Ru2CuAl in No. 99 was studied in GGA-PBEsol, where its ΘD (elastic) equals 477.8 K. In the lab, unstrained Lu2C3N6 (R-3c) shows a highest zone-centre phonon of 2080 cm⁻¹ (infrared). Lu2C3N6 in No. 167 (under uniaxial strain of +0.8% in the [1-100] direction) was studied in r²SCAN (remark: without LO-TO splitting), where its highest phonon wavenumber at q = 0 (without LO–TO splitting) equals 2274 cm^-1.